Ba2 Cd4 Cu1 Ir1 (Amm2, #38) was studied in PET-MAD-S 1.6 (machine-learned potential) (remark: without LO-TO splitting), where its maximum zone-center phonon frequency (no LO-TO splitting) equals 136 cm^-1.
Zr6AlSnC2 (Fm-3m) was studied in MACE-MPA-0 (machine-learned potential) (remark: without LO-TO splitting), where its maximum zone-center phonon frequency (no LO-TO splitting) equals 410 cm^-1.
Within MACE-MPA-0 (machine-learned potential), SrCu2SiS4 (I-42m) (remark: doubtful: it relaxed to a cell whose proportions differ from the given one's by over 8%; without LO-TO splitting) is found to have a maximum zone-center phonon frequency (no LO-TO splitting) of 480 cm^-1.
Within CHGNet 0.3.0 (machine-learned potential), La1 O6 Os1 Sb1 (P312, #149) (remark: without LO-TO splitting) is found to have a maximum zone-center phonon frequency (no LO-TO splitting) of 527 cm^-1.
Within r2SCAN, CuCo3Al2 (P4/mmm) (remark: doubtful: it relaxed to a cell whose proportions differ from the given one's by over 8%; without LO-TO splitting) is found to have a maximum zone-center phonon frequency (no LO-TO splitting) of 394 cm^-1.
Within SevenNet-0 (machine-learned potential), Ca1 Li4 Sb2 (R3̄m, #166) (remark: without LO-TO splitting) is found to have a maximum zone-center phonon frequency (no LO-TO splitting) of 345 cm^-1.
Within LDA, 3R-CuInO₂ (-1.5% uniaxial strain along [1-100]) (remark: without LO-TO splitting) is found to have a maximum zone-center phonon frequency (no LO-TO splitting) of 677 cm^-1. Experiment gives unstrained CuInO2 (3-layer polytype, R-3m) a highest zone-centre phonon of 678 cm⁻¹ (powder, Raman).
Within PET-OMat-S (machine-learned potential), In2Sn (Fm-3m) (on the lattice of In2Ge) (remark: without LO-TO splitting) is found to have a maximum zone-center phonon frequency (no LO-TO splitting) of 142 cm^-1.
Ca6 F6 O2 S1 (P3̄1m, #162) was studied in SevenNet-l3i5+D3(BJ) (machine-learned potential) (remark: without LO-TO splitting), where its maximum zone-center phonon frequency (no LO-TO splitting) equals 398 cm^-1.
Within HSE06, Cd1 Se3 Zn2 (Cmc2₁, #36) (remark: without LO-TO splitting) is found to have a maximum zone-center phonon frequency (no LO-TO splitting) of 213 cm^-1.
Within HSEsol, Ag1 Al3 Ba2 Mg4 (P4̄m2, #115) (remark: without LO-TO splitting) is found to have a maximum zone-center phonon frequency (no LO-TO splitting) of 289 cm^-1.
Within PBEsol, In2 Pd3 (P3̄m1, #164) (remark: without LO-TO splitting) is found to have a maximum zone-center phonon frequency (no LO-TO splitting) of 194 cm^-1.
C₂H₈FN₄O₄P (Cc, #9) was studied in rVV10 (remark: without LO-TO splitting), where its maximum zone-center phonon frequency (no LO-TO splitting) equals 3472 cm^-1.
Au1 I1 O2 Pb2 (R3̄m, #166) was studied in MACE-MPA-0 (machine-learned potential) (remark: without LO-TO splitting), where its maximum zone-center phonon frequency (no LO-TO splitting) equals 498 cm^-1.
Within PET-OMat-S (machine-learned potential), Ca1 La5 S8 (I4̄, #82) (remark: without LO-TO splitting) is found to have a maximum zone-center phonon frequency (no LO-TO splitting) of 266 cm^-1.
Within r2SCAN, Cr8 N1 (P4₂/mnm, #136) (remark: without LO-TO splitting) is found to have a maximum zone-center phonon frequency (no LO-TO splitting) of 740 cm^-1.
F3 O3 Rb3 Te1 (R3, #146) was studied in PBEsol (remark: without LO-TO splitting), where its maximum zone-center phonon frequency (no LO-TO splitting) equals 758 cm^-1.
Within MACE-MPA-0 (machine-learned potential), Ge6 S3 Se4 Sn1 (Cm, #8) (remark: without LO-TO splitting) is found to have a maximum zone-center phonon frequency (no LO-TO splitting) of 243 cm^-1.
Within PET-OMat-S (machine-learned potential), Mn3 Pd1 Sn4 Y2 (P4̄m2, #115) (remark: without LO-TO splitting) is found to have a maximum zone-center phonon frequency (no LO-TO splitting) of 246 cm^-1.
Within SevenNet-l3i5 (machine-learned potential), HfZr4C4As (I4/mmm) (remark: without LO-TO splitting) is found to have a maximum zone-center phonon frequency (no LO-TO splitting) of 632 cm^-1.
Si5 Sn1 (C222, #21) was studied in GFN1-xTB (tight binding) (remark: without LO-TO splitting), where its maximum zone-center phonon frequency (no LO-TO splitting) equals 469 cm^-1.
Al4 N3 P1 (R3m, #160) was studied in PET-OMat-S (machine-learned potential) (remark: without LO-TO splitting), where its maximum zone-center phonon frequency (no LO-TO splitting) equals 729 cm^-1.
2H-SnS₂ was studied in r2SCAN+D3(BJ) (remark: without LO-TO splitting), where its maximum zone-center phonon frequency (no LO-TO splitting) equals 345 cm^-1. When it is measured, the highest zone-centre phonon is 339 cm⁻¹ (single crystal, room-temperature far-infrared reflectivity).
Within MACE-MPA-0 (machine-learned potential), Cr1 Hf1 Pd6 (P4/mmm, #123) (remark: without LO-TO splitting) is found to have a maximum zone-center phonon frequency (no LO-TO splitting) of 199 cm^-1.